Calculated properties

* ScNbCS (space group R3m, no. 160), [0001] axis strained uniaxially by -2.4%: r2SCAN meta-GGA density of states within about 0.2 eV of the Fermi level 0.272 states/eV per atom, mean Fermi velocity 3.472 10⁵ m/s, energy relative to the unstrained cell 6.846 meV/atom, uniaxial stress, positive in tension -5.986 GPa
* BaSr2Ru3O9 (space group P4/mmm, no. 123), ε_biax = -0.5% in the (100) plane: DFT (PBEsol) spin polarisation near the Fermi level -0.18 %, mean in-plane stress, positive in tension -1.837 GPa
* RuNiGe2 (space group P21/m, no. 11), +2.4% biaxial strain in (001), no Poisson relaxation: DFT (PBEsol) density of states within about 0.2 eV of the Fermi level 0.438 states/eV per atom, energy relative to the unstrained cell 17.91 meV/atom, mean in-plane stress, positive in tension 8.492 GPa
* Sn7Ge2Si7 (space group P3m1): PET-MAD-S 1.6 (machine-learned potential) bulk modulus 58 GPa
* Pd: DFT (PBEsol) volume 15 Å³ per atom [expt.: volume 14.71 Å³/atom (diffraction)]
* RuCu (space group P4/mmm, no. 123): DFT (PBE) density 10.41 g/cm³, mean distance to the nearest neighbour 2.559 Å, lattice constant a 2.559 Å, lattice constant c 4.010 Å, mean distance from the Cu site to its 12 nearest neighbours 2.653 Å
* In3Ga5Te3Se5 (space group P3m1, no. 156), ε_biax = -1.5% in the (0001) plane: PBE+D3(BJ) calculated band gap 0.0 eV
* tetragonal BaTiO3 (space group P4mm, no. 99), ε_biax = -0.75% in the (100) plane: rigid-ion Morse (force field) (remark: doubtful) volume 13 Å³ per atom [expt.: unstrained BaTiO3 (P4mm): volume 12.86 Å³/atom (diffraction)]
* ordered AlSe0.5S0.5 (space group R3m, no. 160), ε_biax = +2.4% in the (0001) plane: PBE+D3(BJ) strain normal to the (0001) plane -1.368 %
* ZrNbN2 (space group P3m1, no. 156), sheared by +0.75% between the [1-100] and [0001] axes: CHGNet 0.3.0 (machine-learned potential) shear stress 0.101 GPa
* CoPd3Ni2 (space group C2/m, no. 12), [001] axis strained uniaxially by -4.5%: EAM (force field) volume 13 Å³ per atom
* LuAg2 (space group I4/mmm, no. 139): r2SCAN meta-GGA volume 20 Å³ per atom
* Bi2TaSbO8 (space group Cm, no. 8), ε_biax = -0.75% in the (010) plane: DFT (PBEsol) energy relative to the unstrained cell 0.766 meV/atom, mean in-plane stress, positive in tension -0.978 GPa
* Al4N3P (space group Pm): DFT-LDA mean electron mass 0.25 electron masses
* Ga2AlP3 (space group P3m1, no. 156), [0001] axis strained uniaxially by -1%: DFT-LDA volume 20 Å³ per atom
* Cd6B2C3O3 (space group Pmm2, no. 25): DFT-LDA volume 14 Å³ per atom
* In2PI (space group P-6m2, no. 187), at a pressure of 1 GPa: DFT-LDA volume 34 Å³ per atom
* simple cubic Sb: rSCAN volume 30 Å³ per atom [expt.: volume 31.55 Å³/atom (diffraction)]
* Ba2TiVS6 (space group P-3m1, no. 164): PW91 (remark: doubtful) density of states within about 0.2 eV of the Fermi level 0.302 states/eV per atom
* LuCoMnO4 (space group R3m, no. 160): WC largest spin moment on one atom 3.652 μB
* GeInSbSe4 (space group I-4m2): DFT (PBEsol) density of states within about 0.2 eV of the Fermi level 0.212 states/eV per atom
* GeHfCSn (space group P3m1): DFT (PBE) density of states within about 0.2 eV of the Fermi level 0.489 states/eV per atom, mean Fermi velocity 3.654 10⁵ m/s
* ordered Mg0.5Zn0.5Se (space group P3m1, no. 156), ε_biax = -0.8% in the (0001) plane: DFT (PBEsol) strain normal to the (0001) plane 0.606 %
* ZrPtSe4 (space group P-3m1, no. 164): PBE+D3(BJ) volume 22 Å³ per atom
* ordered CdSe0.4Te0.6 (space group I-4m2, no. 119), at a pressure of 3 GPa: HSE06 hybrid DFT calculated band gap 1.4 eV [expt.: CdSe0.4Te0.6 (alloy) at ambient pressure: band gap 1.32 eV (minimum of gap versus composition)]
* Nb3Al5 (space group Pmmm), +0.75% biaxial strain in the (001) plane: DFT (PBEsol) (remark: doubtful) energy relative to the unstrained cell 1.225 meV/atom
* Sn6SSe5 (space group Amm2, no. 38), ε_biax = -1% in the (001) plane: rev-vdW-DF2 energy relative to the unstrained cell 2.166 meV/atom, mean in-plane stress, positive in tension -1.245 GPa
* ordered Ga0.75Al0.25Sb (space group Amm2, no. 38), under uniaxial strain of +2% in the [010] direction, other dimensions fixed: DFT-LDA energy relative to the unstrained cell 3.339 meV/atom, uniaxial stress, positive in tension 1.945 GPa
* Sc4InN5 (space group Immm), +1.6% biaxial strain in the (010) plane: DFT (PBE) energy relative to the unstrained cell 6.268 meV/atom, mean in-plane stress, positive in tension 5.488 GPa
* ordered PbS0.5Se0.5, 2D sheet, strained -0.75% along both in-plane axes: WC+SOC calculated smallest direct gap 0.926 eV
* Mg4CuGaO6 (space group P2/m), at 2 GPa: DFT (PBEsol) lattice constant a 5.196 Å, lattice constant b 3.015 Å, lattice constant c 7.266 Å, density 4.777 g/cm³, mean distance to the nearest neighbour 2.002 Å, shortest distance from Ga to its first shell of neighbours 1.898 Å
* HfNbCN (space group R3m, no. 160), [0001] axis strained uniaxially by -1.5%: DFT (PBE) mean transverse strain 0.406 %